Simulation summary

Al1 Au1 Zr1 [P6₃/mmc] by PBEsol (remark: without LO-TO splitting) -> highest zone-center phonon frequency 317 cm⁻¹
As1 In3 P2 [P6₃mc] by GFN1-xTB (tight binding) (remark: without LO-TO splitting) -> highest zone-center phonon frequency 349 cm⁻¹
LiVF6 [C2/m] by r²SCAN (remark: without LO-TO splitting) -> highest zone-center phonon frequency 688 cm⁻¹
Cd4Cu [I4/mmm] by PBEsol (remark: without LO-TO splitting) -> highest zone-center phonon frequency 158 cm⁻¹
zinc-blende gallium antimonide, at 4 GPa by PBEsol (remark: without LO-TO splitting) -> highest zone-center phonon frequency 241 cm⁻¹ [experiment: GaSb (F-43m): highest zone-centre phonon 226 cm⁻¹ (by Raman scattering, on a bulk sample)]
Hf1 In2 Zn1 [P4/mmm] by PBEsol (remark: without LO-TO splitting) -> highest zone-center phonon frequency 179 cm⁻¹
Hg3 Mg2 Se3 Te3 Zn1 [Cm] by PBEsol (remark: without LO-TO splitting) -> highest zone-center phonon frequency 238 cm⁻¹
Al2 Cu1 Rh1 [P6₃mc] by PBEsol (remark: without LO-TO splitting) -> highest zone-center phonon frequency 372 cm⁻¹
Pd1 Pt1 Tl1 [C2/m] by PET-OMat-S (machine-learned potential) (remark: without LO-TO splitting) -> highest zone-center phonon frequency 155 cm⁻¹
CaWO4 [I41/a], at 6 GPa by PET-OMat-S (machine-learned potential) (remark: without LO-TO splitting) -> highest zone-center phonon frequency 870 cm⁻¹ [experiment: CaWO4 (scheelite, I41/a) at ambient pressure: highest zone-centre phonon 912 cm⁻¹ (single crystal, Raman, Ag mode)]
Mg1 Pt2 Sc2 [Immm] by PBEsol (remark: without LO-TO splitting) -> highest zone-center phonon frequency 360 cm⁻¹
Sc2O2Se [P-3m1] by PBEsol (remark: without LO-TO splitting) -> highest zone-center phonon frequency 496 cm⁻¹
Ge1 Ir6 Si1 [I4̄2m], +0.75% uniaxial strain along [001] by PBEsol (remark: without LO-TO splitting) -> highest zone-center phonon frequency 408 cm⁻¹
Cu4Zr2Se3S3 [Cm] by PET-MAD-S 1.6 (machine-learned potential) (remark: without LO-TO splitting) -> highest zone-center phonon frequency 365 cm⁻¹
ditantalum silicide [I4/mcm], +2.4% uniaxial strain along [100] by PBEsol (remark: without LO-TO splitting) -> highest zone-center phonon frequency 443 cm⁻¹
CsCN [Pmmn] by r²SCAN (remark: without LO-TO splitting) -> highest zone-center phonon frequency 2133 cm⁻¹